In the lab, SiC (P63mc) shows a band gap of 3.0 eV (6H, 300 K). Calculations on moissanite-6H (carborundum) (started as P63mc (form 2)) with r²SCANh yield a computed bandgap of 3.0 eV. With HSEsol, we obtain for rhombohedral InSbNi<sub>2</sub>O<sub>6</sub> [R3, No. 146] a computed bandgap of 2.5 eV. Calculations on Ti2WAl9 [P4/mmm] with DFT (r2SCAN) yield a computed bandgap of 0.0 eV. Experiment gives MnO (Fm-3m) a band gap of 3.7 eV. With PBEsol+U, we obtain for tetragonal manganous oxide [I-4m2, No. 119] a computed bandgap of 0.7 eV. In experiments on MgZn3O4 (alloy, P63mc), the band gap is 3.83 eV (film, optical absorption). With HSE06@PBE, we obtain for trigonal MgZn<sub>3</sub>O<sub>4</sub> [P3m1, No. 156] a computed bandgap of 2.8 eV. Calculations on orthorhombic nickel(II) chromate [Cmcm, No. 63] (+1% uniaxial strain along [100]) with DFT (r2SCAN) (remark: doubtful) yield a computed bandgap of 1.1 eV. With AM05+U, we obtain for Pb2ZrTiO6 [Pmm2] a computed bandgap of 2.3 eV. Calculations on SnSi3Ge4 [P3m1] (+2.4% biaxial strain in the (0001) plane) with GFN1-xTB (tight binding) yield a computed bandgap of 0.0 eV.